GaMoHf (space group P4/nmm) | HISS | calculated VBM–CBM gap 0.0 eV
Hf2PtS6 (space group P-3m1) | HISS | calculated VBM–CBM gap 1.8 eV
AlSb (space group F-43m), +1.5% shear strain between [110] and [001] | GGA-PBEsol | calculated VBM–CBM gap 1.1 eV [experiment: unstrained AlSb (F-43m): band gap 1.6 eV]
Zn3Mg3S2Te3Se (space group Cm), -1% uniaxial strain along [010] | r²SCAN | calculated VBM–CBM gap 2.0 eV
Zn2KRbP2 (space group P-3m1) | HSE | calculated VBM–CBM gap 1.5 eV
GaRhLa (space group C2/m), on the lattice of LaCuGa | GGA-PBEsol | calculated VBM–CBM gap 0.0 eV
ZnMgCdSSe2 (space group Cc), -1.5% uniaxial strain along [010] | GGA-PBEsol | calculated VBM–CBM gap 1.6 eV
indium orthophosphate (space group I41/amd) | HSE | calculated VBM–CBM gap 5.2 eV [experiment: InPO4 (orthorhombic, Cmcm): band gap 4.5 eV]
Ag2ZnGeTe4 (space group I-4), +1.2% shear strain between [100] and [001] | PBEsol+U (remark: doubtful: the gap is so narrow that the bands may be crossed or inverted) | calculated VBM–CBM gap 0.1 eV
PtNbTi2 (space group Fm-3m) | GGA-PBEsol | calculated VBM–CBM gap 0.0 eV
Al3InAs4 (space group P3m1) | GGA-PBEsol | calculated VBM–CBM gap 1.0 eV
Al3CuSb2Te2 (space group P-4m2) | HISS | calculated VBM–CBM gap 2.0 eV
Ag3BiTe4 (space group I4/mmm) | HSE | calculated VBM–CBM gap 0.0 eV
Rb2NaInI4 (space group P2/m) | r²SCAN | calculated VBM–CBM gap 3.1 eV
ScLuB2O6 (space group R-3), +0.5% uniaxial strain along [0001] | HSE | calculated VBM–CBM gap 6.6 eV
Ruddlesden-Popper dibarium stannate (space group I4/mmm), +1% uniaxial strain along [001] | TPSS | calculated VBM–CBM gap 3.0 eV
SnMg3SrN4 (space group Cm), +2.25% biaxial strain in the (001) plane, other dimensions held | evGW@r2SCAN | calculated VBM–CBM gap 2.4 eV
Sc2Ti3Ir (space group R-3m) | HSE | calculated VBM–CBM gap 0.0 eV
ZrKCsF6 (space group P312), -1.5% biaxial strain in the (10-10) plane | LAK | calculated VBM–CBM gap 7.2 eV
NiCa4 (space group Pm-3m) | HISS | calculated VBM–CBM gap 0.0 eV
WSTe (space group C2/m) | rVV10 | calculated VBM–CBM gap 0.0 eV
SnSi7 (space group P-4m2) | GGA-PBEsol | calculated VBM–CBM gap 0.2 eV
Cu3Pt (space group I4/mmm) | r²SCAN | calculated VBM–CBM gap 0.0 eV [experiment: Cu3Pt (disordered fcc (A1), Fm-3m): band gap 0 eV (metallic, no gap)]
aluminum orthoniobate (space group Cmmm), +3% uniaxial strain along [100], other dimensions held | SCAN+rVV10 | calculated VBM–CBM gap 1.7 eV